Compound & Space group & System & Method & Remark & Result & experimental value \\
\hline
MgVP$_{4}$O$_{12}$ & C2/c, monoclinic & - & r2SCAN+U & - & bulk modulus 67 GPa & - \\
Gd$_{2}$MgHfO$_{6}$ & P2$_{1}$/c, monoclinic & - & r2SCANh & - & calculated least direct gap 6.28 eV; density 8.28 g/cm³; energy above competing phases 18 meV/atom & - \\
Li$_{2}$PbTeO$_{6}$ & Pnn2, orthorhombic & - & r2SCAN+rVV10 & - & density 6.84 g/cm³; energy above competing phases 19 meV/atom; cohesive energy 4.08 eV/atom & - \\
ZrTi$_{4}$WO$_{13}$ & C2/m, monoclinic & - & r2SCAN+rVV10 & - & formation energy -3.18 eV/atom & - \\
NiPd$_{3}$ & P-3m1, trigonal & - & r2SCAN meta-GGA & - & volume 14.1 Å³/atom & - \\
BiAlO3 & R-3 & (0001) surface & band alignment in G0W0 (on r2SCAN's bands) & - & ionisation energy by G0W0 at the most stable face 5.83 eV; electron affinity by G0W0 0.99 eV & - \\
AgCu$_{3}$I$_{4}$ & Pmn2$_{1}$, orthorhombic & - & r2SCAN meta-GGA & - & bulk modulus 39 GPa & - \\
NdCoGe & P4/nmm, tetragonal & - & r2SCAN+rVV10 & - & mean surface energy of the equilibrium shape 1.17 J/m²; flatness of the equilibrium shape 1.88; elongation of the equilibrium shape 1; formation energy of a 5 nm particle -0.414 eV per atom & - \\
PdPtS$_{2}$ & P4$_{2}$/m, tetragonal & (120) surface & r2SCAN+rVV10 & may be polar & surface energy 1.25 J/m2 & - \\
GaNbWO6 & Cc & - & r2SCAN+U & - & bulk modulus 90 GPa & - \\
AlV$_{3}$O$_{9}$ & P-6c2, hexagonal & - & r2SCAN+U & - & volume 16.4 Å³/atom & - \\
Ag$_{8}$Al$_{6}$RhHfF$_{32}$ & P-1, triclinic & - & r2SCAN meta-GGA & - & volume 12.6 Å³/atom & - \\
K2PdSnSe4 & I4/mcm & - & r2SCAN meta-GGA & - & volume 27.9 Å³/atom & - \\
VRu3Ir2 & Cmcm & - & r2SCAN meta-GGA & - & mean energy of a set of vacancies 2.61 eV & - \\
CaSc$_{2}$O$_{4}$ (calcium scandate) & Cmcm, orthorhombic & He$_{\mathrm{i}}$ defect & r2SCAN meta-GGA & - & binding energy of one added He atom -1.99 eV; volume that one added He atom takes up 5.1 Å³; change of the cell's net moment with one He atom added 0.00 μB & - \\
Re$_{8}$Al$_{9}$Ge$_{7}$ & P4mm, tetragonal & - & r2SCAN meta-GGA & - & shear modulus 152 GPa; Young's modulus 366 GPa & - \\
Nb$_{3}$MoN$_{5}$ & Cm, monoclinic & - & r2SCAN meta-GGA & - & net magnetic moment 0.00 μB/atom & - \\
V$_{9}$Mn$_{8}$Fe$_{2}$ & R-3m, rhombohedral & - & r2SCAN meta-GGA & - & density 6.78 g/cm³; energy above competing phases 14 meV/atom; cohesive energy 4.26 eV/atom; states at Fermi level 0.40 per eV per atom & - \\
SiO$_{2}$ (silicon dioxide) & Ia-3d, cubic & - & r2SCAN meta-GGA & with most of the surface rearranged & mean surface energy of the equilibrium shape 0.72 J/m²; share of the equilibrium shape on its main form of face 100 %; flatness of the equilibrium shape 1; elongation of the equilibrium shape 1; sphericity of the equilibrium shape 0.81; formation energy of a 5 nm particle -2.884 eV per atom & SiO2 (phase not stated): mean surface energy = 0.287 J/m² \\
Cu2O & C2/m & (100) surface & r2SCAN+U+rVV10 & - & semilocal ionisation energy 4.97 eV; semilocal electron affinity 4.05 eV & Cu2O (Pn-3m): ionisation energy = 5.15 eV (photoemission threshold); Cu2O (cuprite, Pn-3m): electron affinity = 3.2 eV \\
LaTiClF$_{6}$ & P4/nmm, tetragonal & - & r2SCAN meta-GGA & - & density 3.94 g/cm³; energy above competing phases 18 meV/atom; cohesive energy 5.48 eV/atom & - \\
Ge$_{15}$OsO$_{32}$ & C2, monoclinic & - & r2SCANh & the magnetic order is undecided & largest atomic moment 0.98 μB; magnetisation 0.05 T & - \\
SbO(SO$_{4}$)F & P2$_{1}$/c, monoclinic & - & r2SCAN+rVV10, averaged at 300 K & - & mean hole mass 5.22 mₑ & - \\
Ti$_{5}$Pt$_{2}$AuC$_{4}$ & P-3m1, trigonal & rich: C & r2SCAN meta-GGA & - & surface energy of the lowest termination of the easiest face at the C-rich limit 0.96 J/m²; work function of the lowest termination of the easiest face at the C-rich limit 5.14 eV & - \\